First-principles data

LaCd2HgSi (space group I4mm)
functional: HSE06 hybrid DFT
N(E) within ~0.2 eV of EF: 0.210 states/eV per atom

rhombohedral ordered In₀.₄Ga₀.₆As₀.₆Sb₀.₄ (space group R3m, No. 160)
functional: MACE-MPA-0 (machine-learned potential)
arithmetic mean of the Voigt and Reuss shear moduli: 21.23 GPa
Hill-averaged Young's modulus: 55.33 GPa
elastic tensor component C11: 78.65 GPa
elastic tensor component C12: 31.05 GPa
elastic tensor component C13: 27.17 GPa
elastic tensor component C33: 93.90 GPa

orthorhombic silver manganese zirconium selenide Ag₂MnZrSe₄ (space group Fmm2, No. 42)
functional: HSE06 hybrid DFT
theoretical energy band gap: 2.39 eV

CoSi (space group Pnma), -0.5% uniaxial strain along [010]
functional: DFT (PBEsol)
remark: without LO-TO splitting
ω_max(Γ): 467 cm-1
experimental value: unstrained CoSi (B20 cubic, P213): highest zone-centre phonon = 423.4 cm⁻¹ (single crystal, 40 K, inelastic neutron scattering)

Cu3Au-type Pt₃Sn, +0.5% equibiaxial strain in (111)
functional: SCAN
cell volume per atom: 15.8 Å³ per atom
experimental value: unstrained Pt3Sn (Pm-3m): volume = 16.00 Å³/atom (diffraction)

GeSiC2 (space group P-6m2), +1.5% uniaxial strain along [1-100]
functional: rev-vdW-DF2
remark: doubtful: two programs disagree under rev-vdW-DF2
lattice contribution to the c-axis thermal conductivity at room temperature: 1.732 W m⁻¹ K⁻¹

cubic intermetallic CaMgAgY (space group F-43m, No. 216)
functional: r2SCAN meta-GGA
theoretical energy band gap: 0.00 eV

K3ScCl6 (space group R-3), +1.6% uniaxial strain along [0001]
functional: HSE06+BSE
binding energy of the first direct exciton: 2.358 eV
spectral position of the lowest-energy bright exciton: 3.939 eV
n(589 nm) with excitonic effects: 1.754

tetragonal AgEuFSe (space group P4/nmm, No. 129)
functional: PBEsol+U
maximum site-projected spin moment: 6.736 μ_B

Ti2CrN (space group R-3m)
functional: r2SCAN meta-GGA
N(E) within ~0.2 eV of EF: 0.732 states/eV per atom
average Fermi velocity: 2.801 10⁵ m/s
near-EF spin polarization: -12.45 %
maximum site-projected spin moment: 2.714 μ_B

rhombohedral hafnium titanium selenide Hf₂TiSe₆ (space group R-3, No. 148), biaxially strained by +3% in the (0001) plane, cell otherwise fixed
functional: rVV10
lowest optical-branch frequency at the BZ center (negative for an imaginary mode): 20.12 cm-1

In4BP2Sb3 (space group R3m)
functional: HISS
cell volume per atom: 27.2 Å³ per atom